First-principles data

Compound, Symmetry, System, Method, Calculated band gap [eV], lab value
BiCuOSe(100) surface, #129, 5.8 Å film, LDA+U, 0.00, "bulk BiCuOSe (ZrSiCuAs type, P4/nmm): band gap 0.82 eV"
arsenic selenide (As2Se3), #12, -, HSE, 0.92, "As2Se3 (P21/c): band gap 1.99 eV (single crystal, 10 K, electroabsorption)"
ordered Cd0.2Hg0.8Se(100) surface, #119, 6.6 Å film, GGA-PBE, 0.68, -
CuO2Sn, #99, "2D form, 1 layer", r2SCAN+SOC, 0.00, -
ordered Mg0.4Zn0.6Te(100) surface, #44, 8.8 Å film, GGA-PBEsol, 2.09, -
bulk Janus 3R-MoSSe, -, -, WC, 0.63, "MoSSe (Janus 1H monolayer, P3m1): optical gap 1.75 eV (monolayer, 77 K, photoluminescence)"
aluminum arsenide (AlAs), -, "(110) surface plane, 8.1 Å film", GGA-PBEsol, 1.10, "bulk AlAs (cubic, F-43m): band gap 2.16 eV (indirect)"
HfNTi(100) surface, #31, 6.3 Å film, PW91, 0.00, -